First-principles data

compound & symmetry & case & method & remark & volume [Å³ per atom] & measured \\
\hline
In$_3$AlSb$_2$As$_2$ & R3m & under biaxial strain of -1.2% in the (0001) plane & DFT (PBEsol) & - & 29 & - \\
WC-type NbN & P-6m2 & - & LAK & - & 11 & volume = 10.44 Å³/atom (diffraction) \\
CsAuZnTe$_2$ & Cmme & - & DFT-LDA & - & 32 & - \\
RbCl$_3$ & R-3m & - & DFT (PBEsol) & - & 43 & - \\
TaN & Cmcm & - & rev-vdW-DF2 & - & 11 & TaN (P6/mmm): volume = 11.28 Å³/atom (diffraction) \\
FrCs$_2$K$_3$Br$_6$ & C2/m & - & r²SCAN+rVV10 & - & 41 & - \\
MgIn$_2$ & P-62m & - & DFT (PBEsol) & - & 24 & - \\
Sr$_5$Bi$_2$O$_2$ & P4/mmm & - & MACE-MPA-0 (machine-learned potential) & - & 29 & - \\
Ba$_3$CaTe$_4$ & Cmmm & under biaxial strain of -1% in the (001) plane & PET-MAD-S 1.6+D3(BJ) (machine-learned potential) & - & 40 & - \\
Mg2ZnO3 & I4/mmm & +2.4% uniaxial strain along [110] & AM05 & - & 10 & - \\
YScAl$_2$N$_4$ & P2/m & under biaxial strain of +3.6% in the (001) plane & mBEEF & - & 11 & - \\
GaSnSb & P-3m1 & - & DFT (PBEsol) & - & 31 & - \\
PtNi$_2$Si$_4$ & R-3m & at 3 GPa & HSE06 hybrid DFT & - & 13 & - \\
Cd$_3$HgS$_3$Te & R3m & - & r2SCAN meta-GGA & - & 28 & - \\
La$_2$Se$_3$ & R-3c & - & MACE-MPA-0+D3(BJ) (machine-learned potential) & - & 32 & - \\
Pd2AuCu3 & P4/mmm & - & DFT-LDA & - & 13 & - \\
Rb$_3$ClBr$_2$ & Immm & - & r2SCAN meta-GGA & - & 40 & - \\
Heusler TiFe$_2$Sn & Fm-3m & - & HISS & - & 13 & volume = 13.96 Å³/atom (diffraction) \\
SrCa3O8 & P2 & - & r2SCAN meta-GGA & - & 13 & - \\
Hf$_2$C & P-31m & - & SG4 & - & 16 & - \\
Al$_4$NAs$_3$ & Amm2 & under biaxial strain of +1% in the (001) plane & mBEEF & - & 19 & - \\
Mg$_6$GeO$_8$ & Fm-3m & under biaxial strain of -3% in the (001) plane & r2SCAN meta-GGA & - & 9 & - \\
LaNiO$_4$ & P-1 & - & HISS & - & 13 & - \\
PbSiGe$_4$ & Cc & - & r2SCAN meta-GGA & - & 25 & - \\
CdHgS$_2$ & P-4m2 & at 2 GPa & DFT (PBEsol) & - & 24 & - \\
NbZr$_2$Zn$_3$ & P4/mmm & - & SOGGA & - & 17 & - \\
LiAuS & Cmcm & - & r2SCAN meta-GGA & doubtful: it relaxed to a cell whose proportions differ from the given one's by over 8% & 20 & LiAuS (Fddd): volume = 18.69 Å³/atom (153 K, diffraction) \\
BaSnO$_3$ & Cmcm & - & rigid-ion Morse (force field) & - & 15 & BaSnO3 (Pm-3m): volume = 13.87 Å³/atom (diffraction) \\
Y$_4$RuAg$_3$ & P4/mmm & - & DFT-LDA & - & 21 & - \\
HfRh$_3$ & R-3m & - & r²SCAN+SOC & - & 15 & HfRh3 (Pm-3m): volume = 14.96 Å³/atom (diffraction) \\
Si$_4$C$_3$Ge & P-43m & at 3 GPa & r2SCAN meta-GGA & - & 12 & - \\
Ta$_3$Au$_2$ & I4/mmm & - & HSE06 hybrid DFT & - & 18 & - \\